Calculated properties

Ti3Te4 [C2/m], -0.5% biaxial strain in the (001) plane by PBE → longest Ti–X distance (X = first-shell neighbor) 3.425 Å, ε$_{zz}$ (z normal to the (001) plane) 0.272 %
In2GaPAs2 [Cm] by r2SCAN+D4 → electron band mass 0.05 mₑ
HfN$_{3}$Ru$_{2}$ [P-3m1] by SevenNet-0 (machine-learned potential) (remark: doubtful: it relaxed to a cell whose proportions differ from the given one's by over 8%) → cell volume per atom 11.2 Å³/atom
CeO2 [P42/mnm] by PBEsol → cell volume per atom 15.5 Å³/atom; vs experiment: CeO2 (Fm-3m): volume = 13.20 Å³/atom (diffraction)
HfSiC2 [P63mc] by r2SCAN → harmonic average of the effective mass of holes over crystal directions 0.494 mₑ
ErMg [Pm-3m] by LDA (VWN) → DOS within ~0.2 eV of E$_{F}$ 5.957 states/eV per atom, ⟨v$_{F}$⟩ 0.600 10⁵ m/s, spin polarisation in the vicinity of the Fermi level -85.09 %, largest on-site spin moment 2.348 μB
indium trifluoride [Pnma] by PBEsol → cell volume per atom 11.5 Å³/atom; vs experiment: InF3 (R-3c): volume = 15.19 Å³/atom (diffraction)
Ba$_{2}$BiS$_{6}$Ta [Fm-3m], pressurized to 4 GPa by MACE-MPA-0 (machine-learned potential) → G$_{VRH}$ 23.13 GPa, Young's modulus (Voigt–Reuss–Hill average) 62.08 GPa, elastic constant C$_{11}$ 130.4 GPa, elastic constant C$_{12}$ 33.08 GPa, elastic constant C$_{44}$ 13.34 GPa